Simulation summary

| Crystal | Symmetry | System | Functional | Energy of formation [eV per atom] | experiment |
|---|---|---|---|---|---|
| monoclinic EuSO₄ | P2₁/m, no. 11 | - | r2SCAN+rVV10 | -2.4 | - |
| Mn3FeBeB3 | Pm | - | r2SCAN meta-GGA | -0.3 | - |
| Cr2RhO4 | Fd-3m | - | r2SCAN+U | -1.7 | - |
| NiHfF6 | R-3 | - | r2SCAN+U | -3.4 | - |
| rhombohedral ScTa₄N₅ | R3̄m, no. 166 | - | r2SCAN meta-GGA | -1.5 | - |
| Cu2Ti3O7 | P-1 | - | HSE06 hybrid DFT | -2.5 | - |
| PdSn2 | I4/mcm | - | r2SCAN meta-GGA | -0.3 | PdSn2 (I41/acd): formation enthalpy -150 kJ/mol (at 300 K, by direct drop calorimetry) |
| monoclinic Li₅Cu₃Re₈O₃₂ | P2, no. 3 | - | r2SCAN meta-GGA | -1.8 | - |
| K5Ni2F12 | P4/m | - | r2SCAN+U | -2.5 | - |
| rhombohedral CeLu₂WO₆ | R3, no. 146 | - | r2SCAN meta-GGA | -3.1 | - |
| hexagonal Cs₃Se₂S | P6̄2m, no. 189 | - | r2SCAN+rVV10 | -1.2 | - |
| MgCr2S4 | Fd-3m | - | DFT (PBE) | -0.9 | - |
| orthorhombic P₂SeS₂ | I2₁2₁2₁, no. 24 | without spin polarization | r2SCAN meta-GGA | -0.1 | - |
| β-ThCl₄ | - | - | r2SCAN+rVV10 | -2.6 | formation enthalpy -285 kcal/mol (298 K) |
| orthorhombic Y₂Ni₂Al | Immm, no. 71 | - | r2SCAN+rVV10 | -0.5 | - |
| monoclinic Ca₄Zr₅Te₄O₂₆ | C2, no. 5 | - | r2SCAN meta-GGA | -2.6 | - |